Calculated properties

- Mg₂ZnS₂Se [C2, No. 5]: DFT-PBEsol (remark: without LO-TO splitting) highest phonon wavenumber at q = 0 (without LO–TO splitting) 366 cm-1
- AgSrAs [P6̄m2, No. 187]: PET-OMAD-S (machine-learned potential) (remark: without LO-TO splitting) highest phonon wavenumber at q = 0 (without LO–TO splitting) 190 cm-1
- Na2SrBe2F8 [R-3m]: SevenNet-0+D3(BJ) (machine-learned potential) (remark: without LO-TO splitting) highest phonon wavenumber at q = 0 (without LO–TO splitting) 803 cm-1
- Zr3NbTa6Si8 [P1]: MACE-MPA-0 (machine-learned potential) (remark: without LO-TO splitting) highest phonon wavenumber at q = 0 (without LO–TO splitting) 457 cm-1
- CrPbF₄ [C2/m, No. 12]: DFT-PBEsol (remark: without LO-TO splitting) highest phonon wavenumber at q = 0 (without LO–TO splitting) 458 cm-1
- InCd₂LiTe₄ [I4̄2m, No. 121]: DFT (r2SCAN) (remark: without LO-TO splitting) highest phonon wavenumber at q = 0 (without LO–TO splitting) 311 cm-1
- carbon dioxide [P4₂/mnm, No. 136], 4 GPa: PBEsol+D3 (remark: without LO-TO splitting) highest phonon wavenumber at q = 0 (without LO–TO splitting) 2346 cm-1; vs experiment: CO2 (alpha-CO2 (cubic), Pa-3): highest zone-centre phonon = 2344 cm⁻¹ (film, 65 K, infrared transmission spectroscopy)
- Ga₃Rh₄Ge [R3, No. 146]: MACE-MPA-0 (machine-learned potential) (remark: without LO-TO splitting) highest phonon wavenumber at q = 0 (without LO–TO splitting) 235 cm-1
- LiBrF₆ [R3̄m, No. 166]: hybrid DFT (HSE06) (remark: without LO-TO splitting) highest phonon wavenumber at q = 0 (without LO–TO splitting) 596 cm-1
- TiV5C4 [P4/m]: SevenNet-l3i5 (machine-learned potential) (remark: without LO-TO splitting) highest phonon wavenumber at q = 0 (without LO–TO splitting) 614 cm-1
- BC8 silicon: DFT (LDA) (remark: without LO-TO splitting) highest phonon wavenumber at q = 0 (without LO–TO splitting) 466 cm-1; vs experiment: Si (diamond cubic, Fd-3m): highest zone-centre phonon = 520.4 cm⁻¹ (Raman spectroscopy)
- Zn₃MgCa₄Ge₄ [Imm2, No. 44]: DFT-PBEsol (remark: without LO-TO splitting) highest phonon wavenumber at q = 0 (without LO–TO splitting) 342 cm-1
- SnAg₂Ca₃ [P4/mmm, No. 123]: hybrid DFT (HSE06) (remark: without LO-TO splitting) highest phonon wavenumber at q = 0 (without LO–TO splitting) 176 cm-1
- Cd2Zn3S3Se2 [R3m]: DFT-PBEsol (remark: without LO-TO splitting) highest phonon wavenumber at q = 0 (without LO–TO splitting) 333 cm-1
- Mn₄LaCaGe₄ [P4/mmm, No. 123]: DFT (r2SCAN) (remark: doubtful; without LO-TO splitting) highest phonon wavenumber at q = 0 (without LO–TO splitting) 231 cm-1
- CuCa₃N₂O [P4/mmm, No. 123]: DFT-PBEsol (remark: without LO-TO splitting) highest phonon wavenumber at q = 0 (without LO–TO splitting) 687 cm-1